Simulation summary

crystal  symmetry  system  theory  result  experiment
Ra2SrHf2O7  I4/mmm  -  HISS+SOC  calculated smallest direct gap 5.725 eV; hole mass (harmonic mean over directions) 1.134 m_e  -
HgCd₂Mg₂Te₅  R3m, #160  -3.6% biaxial strain in the (0001) plane, other dimensions held  HSEsol+SOC  calculated smallest direct gap 1.201 eV; energy relative to the unstrained cell 28.84 meV/atom; mean in-plane stress, positive in tension -4.118 GPa  -
Ag₃Na₂Br₅  C2/m, #12  -  GAM  calculated smallest direct gap 1.969 eV  -
HgCd₂S₂Se  P1, #1  -  hybrid DFT (HSE06)  calculated smallest direct gap 1.542 eV  -
Al₃PAs₂  I4̄m2, #119  +2% biaxial strain in the (001) plane  hybrid DFT (HSE06)  calculated smallest direct gap 2.450 eV  -
O (oxygen)  Cmcm, #63  -  MVS  calculated smallest direct gap 1.495 eV  -
RhLiCs₂F₆  P3̄m1, #164  -  DFT (PBEsol)  calculated smallest direct gap 2.249 eV  -
AgAlSe₂ (silver aluminium diselenide)  P4̄m2, #115  -  DFT (r2SCAN)  calculated smallest direct gap 1.305 eV  AgAlSe2 (I-42d): band gap = 2.55 eV
Mg2SnO4  Pbam  -  DFT (LDA)  calculated smallest direct gap 2.800 eV  -
LiRbBr₂  R3̄m, #166  -  DFT (r2SCAN)  calculated smallest direct gap 4.811 eV  -
ZnCd₂MgS₄  R3m, #160  -  hybrid DFT (HSE06)  calculated smallest direct gap 2.565 eV  -
ZnO2  Pa-3  -3% biaxial strain in the (001) plane  DFT (r2SCAN)  calculated smallest direct gap 2.943 eV  -
AgNaBeSiSe₄  I4̄, #82  -0.8% uniaxial strain along [110]  DFT (LDA)  calculated smallest direct gap 1.455 eV  -
P₂Se₃ (diphosphorus triselenide)  P3̄m1, #164  on the lattice of As2Se3  HSE06+D3(BJ)  calculated smallest direct gap 0.902 eV  -
Zn₄MgS₂Se₃  R3m, #160  -  DD-r²SCANH  calculated smallest direct gap 3.178 eV  -
Nb₂ScLuO₈  I4̄m2, #119  -  mBJ  calculated smallest direct gap 4.493 eV  -